DFT results

| crystal | space group | case | method | remark | result | expt. |
|---|---|---|---|---|---|---|
| GaAl4BN6 | Cm | at 9 GPa | DFT (PBE) | - | average volume per atom 9.6 Å3/atom | - |
| wurtzite AlN | P63mc | -0.8% uniaxial strain along [0001] | HSE06 hybrid DFT | - | calculated Eg 5.35 eV | unstrained AlN (adamantine, P63mc): band gap = 6.2 eV (300 K) |
| ZrSiO4 | P21212 | - | MACE-MPA-0 (machine-learned potential) | - | average volume per atom 10.3 Å3/atom | ZrSiO4 (I41/amd): volume = 10.93 Å³/atom (diffraction) |
| BiScN₂ | C2/m | - | DFT (PBE) | - | electron effective mass 0.42 m_e | - |
| Al2NAs | P3m1 | - | SevenNet-l3i5 (machine-learned potential) | doubtful: it includes the strain energy of another functional's geometry | ΔHf -0.38 eV/atom | - |
| PtSe₂ | - | sheet, in-plane uniaxial ε = -1.2%, ⊥ shortest lattice translation | HSE06 hybrid DFT | doubtful: the k-points may have missed a band edge, or a crossing of bands | electron affinity 4.16 eV | - |
| hcp Ru | - | - | vdW-DF-cx | - | electronic density of states near the Fermi level (within about 0.2 eV) 0.813 states/eV per atom; avg. Fermi velocity vF 6.487 10⁵ m/s | - |
| HfAl2 | Fd-3m | - | DFT (PBE) | - | ν_VRH 0.189; longitudinal acoustic velocity (polycrystalline average) 5.732 km s⁻¹; shear sound speed (polycrystalline) 3.549 km s⁻¹; Debye characteristic temperature from elastic data 450.0 K | - |